- NaTlS$_{2}$ (#187): PET-OMat-S (machine-learned potential) cell volume per atom 27.9 Å3/atom
- MgCdSeTe (#160): r2SCAN+SOC (remark: doubtful: it includes the strain energy of another functional's geometry) ΔH$_{f}$ -0.95 eV/atom
- YZrCu$_{2}$Ge$_{2}$ (#187): r²SCAN (remark: without LO-TO splitting) highest Γ-point phonon frequency 259 cm^-1
- CdI2-type HfS$_{2}$, +1% biaxial strain in the (0001) plane: r2SCAN+D3(BJ) (remark: without LO-TO splitting) highest Γ-point phonon frequency 333 cm^-1 [experimental value: unstrained HfS2 (P-3m1): highest zone-centre phonon 336 cm⁻¹ (single crystal, Raman scattering)]
- Rh$_{2}$ZnIn (#123): HSE03 softest optical mode frequency at q = 0 (negative if unstable) 134.4 cm^-1
- MgVRu$_{2}$ (#123): MS-PBEl DOS near E$_{F}$ (about ±0.2 eV) 0.681 states/eV per atom, average Fermi velocity 3.811 10⁵ m/s
- Y2AlSi2 (Immm), +1% biaxial strain in the (001) plane: PET-OMAD-S (machine-learned potential) softest optical mode frequency at q = 0 (negative if unstable) 136.9 cm^-1
- Cs$_{2}$GeCl$_{6}$ (#225): PBEsol ΔH$_{f}$ -1.51 eV/atom [experimental value: formation enthalpy -1451 kJ/mol (single crystal, 298 K)]
- Hf4AgZn (P4/mmm): MACE-MPA-0 (machine-learned potential) (remark: without LO-TO splitting) highest Γ-point phonon frequency 149 cm^-1
- V$_{2}$IrC (#160), +1% uniaxial strain along [11-20], other dimensions held: HSE06 computed E$_{g}$ 0.00 eV
- Cs2AgCl7 (I4/mmm), +1.6% uniaxial strain along [001]: PBEsol (remark: without LO-TO splitting) highest Γ-point phonon frequency 354 cm^-1
- wurtzite ZnO (#186), +1.6% biaxial strain in the (11-20) plane, other dimensions held: DD-r2SCANH computed E$_{g}$ 2.58 eV [experimental value: unstrained ZnO (wurtzite, P63mc): band gap 3.4 eV (300 K)]
- TaPd (P4/nmm), +0.8% uniaxial strain along [100]: SCAN DOS near E$_{F}$ (about ±0.2 eV) 0.496 states/eV per atom, average Fermi velocity 4.965 10⁵ m/s, energy relative to the unstrained structure 0.311 meV atom⁻¹, axial stress under uniaxial loading (tensile positive) 0.696 GPa
- MgAl$_{2}$O$_{4}$ spinel (#227), +2.4% uniaxial strain along [111]: r2SCAN+D3(BJ) cell volume per atom 9.5 Å3/atom [experimental value: unstrained MgAl2O4 (Fd-3m): volume 9.45 Å³/atom (diffraction)]
- MnGa2S2Se2 (P1): r²SCAN magnetic moment 0.71 μB per atom
- MgHg$_{2}$ZnSe$_{4}$ (#160), +2.4% uniaxial strain along [0001]: r²SCAN ⟨ε$_{⊥}$⟩ -0.726 %
- Sc$_{2}$GeTe (#160): SG4 DOS near E$_{F}$ (about ±0.2 eV) 0.320 states/eV per atom, average Fermi velocity 4.149 10⁵ m/s, intraband plasma frequency ω$_{p}$ (isotropic average) 2.674 eV, ω$_{p}$ (basal plane) 2.472 eV, c-axis unscreened plasma energy 3.037 eV, direction-averaged ρλ 34.30 10⁻¹⁶ Ω m²
- AlBN$_{2}$ (#26), -2.4% biaxial strain in the (100) plane: r²SCAN lattice parameter a 2.862 Å, unit-cell parameter b 4.883 Å, unit-cell parameter c 4.445 Å, density 3.518 g/cc, nearest-neighbor distance averaged over all atoms 1.639 Å, shortest bond length from B to its first coordination sphere 1.529 Å
- Cd$_{2}$TeSe (#115): PET-OMAD-S (machine-learned potential) Voigt–Reuss–Hill shear modulus 13.65 GPa, Hill Young's modulus E$_{H}$ 37.20 GPa, maximum zone-centre vibrational frequency of the computational cell 172.7 cm^-1, ΔE$_{mix}$ vs. F$\bar{4}$3m CdTe and F$\bar{4}$3m CdSe 14.38 meV atom⁻¹, ν$_{VRH}$ 0.362, speed of sound (longitudinal, polycrystalline) 3.311 km/s
- ZrTiClF$_{5}$ (#107): HSE06 (remark: not the ground state) maximum site-projected spin moment 1.488 μ_B
- MgPb$_{2}$SnS$_{4}$ (#10), +1.2% uniaxial strain along [100]: HISS cell volume per atom 23.8 Å3/atom
- RuB (#187), +2% biaxial strain in the (10-10) plane: PBEsol softest optical mode frequency at q = 0 (negative if unstable) 517.2 cm^-1
- Ti$_{2}$In (#63): PBEsol (remark: without LO-TO splitting) highest Γ-point phonon frequency 268 cm^-1
- MgZrIrIn (#216): r²SCAN computed E$_{g}$ 0.88 eV